LaAgSeSO₈ (#156)
functional: HSE06
theoretical minimum direct energy gap: 4.667 eV

Pb₂SnSiP₄ (#82)
functional: WC
remark: doubtful: the gap is so narrow that the bands may be crossed or inverted
theoretical minimum direct energy gap: 0.375 eV

Li2AgAsSeS3 (Cm), +2.4% biaxial strain in the (100) plane
functional: HSE12
theoretical minimum direct energy gap: 3.096 eV

C₂H₁₂N₁₂O₄ (#15), P = 3 GPa
functional: DD-r2SCANH
theoretical minimum direct energy gap: 4.681 eV

KB₂BiO₆ (#148)
functional: optB88-vdW
theoretical minimum direct energy gap: 1.491 eV

intermetallic RbKNaBi (#186)
functional: HSE06
theoretical minimum direct energy gap: 0.368 eV
median optical transition energy: 2.726 eV

scandium indium lead chloride (ScInPbCl₆) (#149), in the ScInPbBr₆ lattice
functional: DSH
theoretical minimum direct energy gap: 5.842 eV

Hg4Zn4Se7Te (P3m1)
functional: ωB97X
theoretical minimum direct energy gap: 3.700 eV

C₂H₇N₃O₂ (#2)
functional: HSE06+D3
theoretical minimum direct energy gap: 5.227 eV

InAlTe2 (Cm), +1.5% uniaxial strain along [100]
functional: GAM
remark: doubtful: it relaxed to a cell whose proportions differ from the given one's by over 8%
theoretical minimum direct energy gap: 1.277 eV

calcium bismuth oxide (Ca₅Bi₂O₂) (#123), +3.6% (001) biaxial strain
functional: MS2
theoretical minimum direct energy gap: 0.977 eV

SiBr₃ (#148)
functional: TASK
theoretical minimum direct energy gap: 5.805 eV

MgCN₂ (#166), uniaxial strain ∥ [0001]: -1%
functional: r2SCAN
theoretical minimum direct energy gap: 5.146 eV

lanthanum indium calcium telluride (LaInCaTe₃) (#63)
functional: CAM-B3LYP
theoretical minimum direct energy gap: 4.787 eV

KBe₂BO₃H₂ (#155)
functional: PBEsol
theoretical minimum direct energy gap: 4.900 eV

Ca₂AuO₂I (#166), +1.5% (101̄0) biaxial strain
functional: rSCAN
theoretical minimum direct energy gap: 3.118 eV

silver yttrium sulfide (AgYS₂) (#38)
functional: r2SCAN
theoretical minimum direct energy gap: 2.103 eV

Ba3As2Bi (P-62m)
functional: rMS-RPBEl
theoretical minimum direct energy gap: 0.685 eV

InAl₄PSb₄ (#82), P = 1.5 GPa
functional: M05
theoretical minimum direct energy gap: 2.806 eV

GeCu₂O₄ (#15), (110) in-plane biaxial strain of -1.5%, no out-of-plane cell relaxation
functional: HSE06
theoretical minimum direct energy gap: 3.934 eV
highest spin magnetic moment among all atomic sites: 0.739 μ_B
measured: unstrained GeCu2O4 (I41/amd): ordered moment = 0.89 μB (for Cu, 2 K, neutron powder diffraction)

K₂Ga₂IBr₅ (#1)
functional: M05-2X
theoretical minimum direct energy gap: 3.957 eV

Pb₃Te₂Br₂ (#12)
functional: DD-PBE0
theoretical minimum direct energy gap: 1.459 eV

Sr2NF (Fd-3m)
functional: PBEsol
theoretical minimum direct energy gap: 1.428 eV

C6H16ClN (P31c), at 2 GPa
functional: CAM-B3LYP
theoretical minimum direct energy gap: 10.93 eV